DFT results

Experiment gives unstrained InAs (F-43m) a volume of 27.79 Å³/atom (diffraction).
Task: estimate the GGA-PBEsol result for zinc-blende indium arsenide (No. 216) (biaxial ε∥ = -1.6%, (001) plane).
Answer: volume 28.4 Å3/atom

In the lab, unstrained TiO2 (rutile, P42/mnm) shows a band gap of 3.0 eV (direct).
Task: estimate the GGA-PBE result for rutile titanium dioxide ([001] axis strained uniaxially by -2.4%).
Answer: theoretical Eg 1.89 eV

When unstrained LiFePO4 (orthorhombic olivine, Pnma) is measured, the saturation moment per atom is 0.6286 μB (single crystal, in a saturating field, 5 K, pulsed-field magnetization).
Task: estimate the BLYP result for LiFePO4 (Pnma) (+1.5% uniaxial strain along [100], other dimensions held) (remark: not the ground state).
Answer: net magnetic moment μ 0.57 μ_B/atom

Q: What does mBJ give for PbSrPt2O6 (No. 187) (remark: doubtful)?
A: The hole eff. mass (directional harmonic avg.) is 2.484 m0.

Task: estimate the revTPSS result for Al3B3N4As2 (No. 156).
Answer: DOS near EF (about ±0.4 eV) 0.127 states/eV per atom

Task: estimate the PET-OMAD-S (machine-learned potential) result for ordered Ta0.25Nb0.75Sb (No. 25) (remark: without LO-TO splitting).
Answer: highest phonon wavenumber at q = 0 (without LO–TO splitting) 246 cm⁻¹

Q: What does GGA-PBEsol give for ordered Hf0.25Zr0.25Ti0.5O2 (No. 12) (biaxial ε∥ = -0.5%, (100) plane)?
A: The hole eff. mass (directional harmonic avg.) is 2.066 m0, the E(ε) − E(0) is 0.621 meV per atom and the mean in-plane normal stress in the tension-positive convention is -1.482 GPa.

Task: estimate the PBE+D3(BJ) result for HfTiBr5Cl3 (P1).
Answer: maximum distance from Cl to its first-shell neighbors 2.595 Å

Experiment gives TiC (Fm-3m) a shear modulus of 188 GPa (isotropic average), a Young's modulus of 460 GPa (cubic), a C11 of 515 GPa, a C12 of 113 GPa and a C44 of 175 GPa.
Task: estimate the r²SCAN result for rock-salt titanium carbide.
Answer: DOS near EF (about ±0.2 eV) 0.129 states/eV per atom, shear modulus (VRH average) 194.1 GPa, Young's modulus (Voigt–Reuss–Hill average) 467.3 GPa, C11 531.5 GPa, C12 128.3 GPa and C44 189.3 GPa

Task: estimate the GGA-PBEsol result for Pt4GeSi3 (R3m).
Answer: DOS near EF (about ±0.2 eV) 0.225 states/eV per atom

Task: estimate the PET-OMat-S (machine-learned potential) result for W7Ru (P-4m2) (remark: without LO-TO splitting).
Answer: highest phonon wavenumber at q = 0 (without LO–TO splitting) 241 cm⁻¹

Task: estimate the GGA-PBE result for BaSrRuTiO6 (No. 216).
Answer: ρ 6.166 g cm⁻³, mean nearest-neighbour distance 2.151 Å, length of lattice vector a 7.969 Å and average Ti-site bond length (6 nearest neighbors) 1.981 Å

Q: What does EAM (force field) give for W6Mo (No. 148) (biaxial ε∥ = +3%, (0001) plane)?
A: The volume is 16.5 Å3/atom.

Task: estimate the GGA-PBEsol result for BaLaAu10 (No. 47).
Answer: DOS near EF (about ±0.4 eV) 0.424 states/eV per atom

Task: estimate the GGA-PBEsol result for SrLaGaO4 (I4mm).
Answer: CBM effective mass 0.64 m0

Task: estimate the PET-OMAD-S (machine-learned potential) result for GaAl6BAs8 (P-42m).
Answer: bulk modulus B 72 GPa